Simulation summary

DFT (PBEsol) gives HfMgNiZn (space group #216) a mean atomic volume of 15.5 A^3/atom.

DFT (LDA) gives Al$_2$As$_3$In$_4$P$_3$ (space group #156) an electron effective mass m* of 0.05 m0.

DFT (PBEsol) predicts that MgO$_4$Zn$_3$ (space group #65) (-3.6% [100] uniaxial strain) has a mean atomic volume of 9.5 A^3/atom.

DFT (r2SCAN) gives AsKLi$_2$ (space group #166) a calculated lowest direct bandgap of 0.913 eV.

As measured, unstrained BP (F-43m) has a volume of 11.68 Å³/atom (diffraction). GFN1-xTB (tight binding) predicts that wurtzite BP ((0001) plane strained biaxially by -2%) has a mean atomic volume of 11.6 A^3/atom.

DFT (r2SCAN) predicts that Ag$_2$Br$_2$HgI$_2$ (space group #1) ((010) plane strained biaxially by +0.75%) has an a-axis length of 6.101 Å, a b-axis lattice constant of 6.298 Å, a c-axis lattice parameter of 7.711 Å, a density ρ of 5.579 g cm⁻³, a mean distance to the closest neighbouring atom of 2.725 Å and a min. Ag–1NN distance of 2.697 Å.

AM05 gives Ni3InSi2 (space group P6/mmm) a mean atomic volume of 13.6 A^3/atom.

DFT (PBEsol) predicts that Ca2AuNi2 (space group Immm) has a formation energy of -0.35 eV atom⁻¹.

r2SCAN-L predicts that Cu$_4$NbZn (space group #216) has a N(E) within ~0.2 eV of E$_F$ of 0.841 states/eV per atom.

AM05 predicts that AgCsMgS$_2$ (space group #67) has a θ$_D$ from the mean sound velocity of 175.4 K.

DFT (PBEsol) gives Hg$_3$Se$_2$Te (space group #156) a formation energy of -0.20 eV atom⁻¹.

PET-OMAD-S (machine-learned potential) gives MoAu (space group P21/m) a mean atomic volume of 16.4 A^3/atom.